DFT results

In the lab, MgMoO4 (C2/m) shows an optical gap of 4.97 eV (the energy at which the edge's Urbach tails converge, from 100 to 500 K, by optical absorption, on a single crystal). We ran LDA on a neutral Mo vacancy in MgMoO4 (Cmcm) (36-atom host supercell) (remark: doubtful) and found that its calculated widest gap near the Fermi level is 1.334 eV.
We ran HSE06 on a neutral Al vacancy in AlO3Y (R-3c) (40-atom host supercell) and found that its calculated widest gap near the Fermi level is 5.316 eV, its calculated gap between filled and empty levels is 0.738 eV, its net spin moment of the cell is 3 μB and its largest spin moment on one atom is 0.372 μB.
When a neutral Ga-on-P antisite (next to 4 Ga) in Ga4InP4Sb (Imm2) (30-atom host supercell) is calculated with HSE06 (remark: doubtful: the moment doesn't fit the electron count, so bands are partly filled on this k-mesh), the calculated widest gap near the Fermi level is 0.650 eV, the calculated gap between filled and empty levels is 0.000 eV, the net spin moment of the cell is 1 μB and the largest spin moment on one atom is 0.093 μB.
As measured, undoped InO6SbSr2 (P21/c) has a band gap of 4.2 eV (powder, diffuse reflectance). When a neutral In-on-Sb antisite in InO6SbSr2 (P2_1/c) (40-atom host supercell) is calculated with optB88-vdW (remark: doubtful: the moment doesn't fit the electron count, so bands are partly filled on this k-mesh), the calculated widest gap near the Fermi level is 2.105 eV and the calculated gap between filled and empty levels is 0.000 eV.